r²SCAN+D4 predicts that D03-ordered AlFe3 has an a-axis lattice constant of 5.767 Å. In experiments on it, a = 5.78 Å (DO3, quoted for 25-35 at.% Al).

r²SCAN+D3 gives Ag7P3PbS12 [P21/c] an a-axis lattice constant of 10.769 Å, a length of lattice vector b of 9.771 Å, a unit cell dimension c of 21.141 Å and an angle between the a and c axes of 118.86 °.

HSE06+D3 predicts that InSb2Se4Br [C2/m] has an a-axis lattice constant of 20.433 Å, a length of lattice vector b of 3.955 Å, a unit cell dimension c of 11.713 Å and an angle between the a and c axes of 118.20 °. Measurements on it find a = 20.772, b = 4.002, c = 11.939 Å (293 K, X-ray diffraction, on the paper's own axes).

SCAN gives CsNO3 [P31] an a-axis lattice constant of 10.818 Å and a unit cell dimension c of 7.669 Å. Measurements on it find a = 10.95, c = 7.8 Å (diffraction).

rev-vdW-DF2 gives rock-salt LaSb an a-axis lattice constant of 6.506 Å. In experiments on LaSb (Fm-3m), a = 6.49 Å (rock salt).

optB86b-vdW predicts that BiErO9W2 [Pnma] has an a-axis lattice constant of 31.985 Å, a length of lattice vector b of 5.646 Å and a unit cell dimension c of 3.931 Å. When it is measured, a = 32.112, b = 5.64, c = 3.958 Å (293 K, diffraction, on the paper's own axes).

rev-vdW-DF2 gives CrB [Cmcm] an a-axis lattice constant of 2.915 Å, a length of lattice vector b of 7.815 Å and a unit cell dimension c of 2.905 Å. Experimentally, it has a = 2.978, b = 7.87, c = 2.935 Å (on the paper's own axes).

vdW-DF2 predicts that gamma-Ge3N4 [Fd-3m] has an a-axis lattice constant of 8.511 Å. When it is measured, a = 8.213 Å (γ, spinel).

BEEF-vdW gives 1T-HfTe2 [P-3m1] an a-axis lattice constant of 3.996 Å and a unit cell dimension c of 7.027 Å. Measurements on HfTe2 (P-3m1) find a = 3.951, c = 6.659 Å (CdI2 type).

optB86b-vdW predicts that Rh2TiSn [I4/mmm] has an a-axis lattice constant of 4.114 Å and a unit cell dimension c of 7.338 Å.

DFT (PBE) predicts that NbO6Sr2Y [P21/c] has an a-axis lattice constant of 5.836 Å, a length of lattice vector b of 5.927 Å, a unit cell dimension c of 10.124 Å and an angle between the a and c axes of 124.98 °.

rev-vdW-DF2 gives AlN [F-43m] an a-axis lattice constant of 4.391 Å. Experiment gives AlN (F-43m) a = 4.38 Å (zincblende, 298 K).